PBEsol+D3(BJ) run on Bi2Te2S in R-3m, 2D sheet, 1-layer-thick film finished: calculated bandgap = 0.99 eV [experimental value: bulk Bi2Te2S (R-3m): band gap 0.22 eV (polycrystal, from the Seebeck coefficient against temperature)]
HSEsol run on Cs4PdNiSb4 in C2/m finished: calculated min. direct gap = 1.382 eV
DFT-HSE06 run on (100) Rb2PtS2 surface in Immm, 5.5 Å thin film finished: calculated bandgap = 0.00 eV
DFT (LDA) run on YAl4N5 in I4/m finished: me* = 0.38 m_e
LAK run on GeSiO4 in C2221, (110) surface, 15.0 Å film finished: E_vac − E_VBM = 8.70 eV
WC run on GaAl2P3 in P3m1, (11-20) surface, 5.8 Å film finished: electron affinity = 5.20 eV
r2SCAN+D3(BJ) run on SnGeBi4Te8 in Cm, 2D sheet, 1-layer-thick film finished: enthalpy of formation = -0.17 eV per atom
SevenNet-0 (machine-learned potential) run on TiSiO4 in Cmmm, (010) surface, 15.9 Å film finished: specific surface energy = 0.87 J/m^2
rev-vdW-DF2 run on (11-20) ZrNbCN surface in R3m, 9.6 Å thin film (remark: doubtful) finished: density of states within about 0.2 eV of the Fermi energy = 0.287 states/eV per atom
DFT-PBE run on Co3Cu in P-6m2, nickel at the cobalt position (next to 12 Co), doped with 8.33% nickel finished: unit-cell parameter a = 2.502 Å, lattice parameter c = 8.222 Å, average distance from the dopant site to its 12 nearest neighbors = 2.479 Å, ΔV_atom/V_atom = 0.077 %
DFT-PBE run on CdHgSe2 in P3m1, (11-20) surface, 8.8 Å film finished: electron affinity = 4.60 eV
DFT-PBE run on hexagonal La2O3, neutral copper at an interstitial site, 30-atom simulation cell, +2% equibiaxial strain parallel to (0001) finished: maximum host-atom displacement = 0.314 Å
DFT-PBEsol run on MgInAlO4 in Imma, mercury at the indium position, on 1 of 4 sublattice sites (remark: doubtful: the moment doesn't fit the electron count, so bands are partly filled on this k-mesh) finished: cell spin magnetic moment = 0.875 Bohr magnetons, largest single-site spin moment (m_max) = 0.157 Bohr magnetons
DFT-PBEsol run on CuZnO2, (110)-oriented slab, ~8 Å thick ({110} of the parent tetragonal lattice), outermost Cu replaced by Pb finished: work function = 4.54 eV
PET-OMAD-S (machine-learned potential) run on (11-20) In2AlSb2As surface in P3m1, 8.9 Å thin film finished: specific surface energy = 0.48 J/m^2
DFT-PBEsol run on CdSiCTe in P3m1, (11-20) surface, 5.8 Å film finished: mean nearest-neighbour distance = 2.070 Å, distance between the top and bottom atomic planes of the slab = 4.235 Å, minimum nearest-neighbour distance = 1.739 Å